Si2GeSn (space group Pmm2), +2% uniaxial strain along [001]
functional: PW91
atomic volume: 24.9 A^3/atom

ScAlO3 (space group R3c), +1.6% biaxial strain in the (0001) plane
functional: rigid-ion Morse (force field)
atomic volume: 10.2 A^3/atom
measured: unstrained ScAlO3 (Pnma): volume 9.30 Å³/atom (283 K, diffraction)